Crystal; Symmetry; Case; experiment; Theory; Remark; Result
2H-barium manganite; P63/mmc, No. 194; nonmagnetic calculation; -; r2SCAN; doubtful: it includes the strain energy of another functional's geometry; energy relative to the ferromagnetic start 1530 meV per Mn atom
InB2N3; -; sheet, +3% uniaxial strain in its plane, at right angles to a shortest lattice vector, other dimensions held; -; LDA; -; electron affinity 2.37 eV
monoclinic AlScCu2O4; C2/m, No. 12; -; -; PBEsol; doubtful; hole mass (harmonic mean over directions) 5.462 m_e
tetragonal barium peroxide; I4/mmm, No. 139; -; -; r2SCAN; -; lowest optical phonon at the zone centre (negative if imaginary) 169.1 cm⁻¹
Ti3PtS8; R-3m; -; -; PET-MAD-S 1.6 (machine-learned potential); -; "elastic constant C44 20.64 GPa; Poisson's ratio (Hill average) 0.254; longitudinal speed of sound in a polycrystal 4.627 km/s; transverse speed of sound in a polycrystal 2.658 km/s; elastic Debye temperature 325.5 K"
Re2SSe2Te; P3m1; -; -; PBE+D3(BJ); -; formation energy -0.08 eV per atom
hexagonal In2BaSbP; P63mc, No. 186; -; -; PBE; -; formation energy -0.51 eV per atom
rhombohedral TiPbLa2O6; R-3, No. 148; -; -; MACE-MPA-0+D3(BJ) (machine-learned potential); -; bulk modulus 108 GPa
hexagonal ordered W0.5Mo0.5Se2; P-6m2, No. 187; (0001) plane strained biaxially by +3%; W0.5Mo0.5Se2 (monolayer, P63/mmc): optical gap = 1.63 eV (monolayer, 12 K, photoluminescence); rev-vdW-DF2; -; computed band gap 0.59 eV
rhombohedral ordered HTa0.5Nb0.5O3; R3, No. 146; -; -; PBEsol; -; mean electron effective mass 0.59 electron masses
tetragonal PtRb2H4; I4/mmm, No. 139; at the lattice parameters of K2PtH4; -; r2SCAN+rVV10; -; computed band gap 2.92 eV
Si4GeC3; P-43m; +1% uniaxial strain along [111]; -; r2SCAN; doubtful; density of states within about 0.2 eV of the Fermi level 0.083 states/eV per atom
hexagonal ReTaTe4; P-6m2, No. 187; pressurized to 4 GPa; -; r2SCAN; -; density of states within about 0.2 eV of the Fermi level 0.773 states/eV per atom
orthorhombic ordered PbZr0.5Ti0.5O3; Pmm2, No. 25; -; -; r2SCANh; -; computed smallest direct gap 3.462 eV
monoclinic ordered Hf0.25Ti0.75N; C2/m, No. 12; (001)-plane biaxial strain: +4.5%, cell clamped out of plane; -; PET-OMat-S (machine-learned potential); -; "energy relative to the unstrained cell 70.04 meV/atom; mean in-plane stress, positive in tension 22.15 GPa"
Sn5S3Se7; P3m1; +1.5% biaxial strain in the (0001) plane; -; HSE06@PBE; -; computed band gap 1.37 eV
CdZnS2; P3m1; +1% biaxial strain in the (0001) plane; -; Stillinger-Weber (force field); -; "energy relative to the unstrained cell 2.123 meV/atom; mean in-plane stress, positive in tension 1.516 GPa"
monoclinic ordered Sn0.25Ge0.75Se; Cm, No. 8; -; -; vdW-DF-cx; -; computed band gap 0.18 eV
monoclinic Sn2WZrS8; C2/m, No. 12; +2.25% [010]/[001] shear strain; -; PBEsol; -; density of states within about 0.4 eV of the Fermi level 0.384 states/eV per atom
rhombohedral AlFe2BiO6; R3, No. 146; -; -; LDA; -; computed band gap 0.60 eV
orthorhombic ScNaSe2O6; Pnma, No. 62; +4.5% [010]/[100] shear strain; unstrained ScNaSe2O6 (Pnma): optical gap = 5.5 eV (298 K, UV-vis diffuse reflectance); PBEsol; doubtful: the cell isn't fully relaxed; computed smallest direct gap 3.782 eV
Cd2V2O7; C2/m; -3.6% biaxial strain in the (001) plane; -; r2SCAN; -; computed band gap 2.74 eV
rhombohedral ordered Mg0.5Zn0.5Si0.5Ge0.5O3; R3, No. 146; (0001)-plane biaxial strain: +3%, cell clamped out of plane; -; r2SCAN; -; mean electron effective mass 0.31 electron masses
wurtzite indium antimonide; -; -; InSb (zinc blende, F-43m): highest zone-centre phonon = 180 cm⁻¹ (Raman spectroscopy); PBE; without LO-TO splitting; highest zone-center phonon frequency 168 cm⁻¹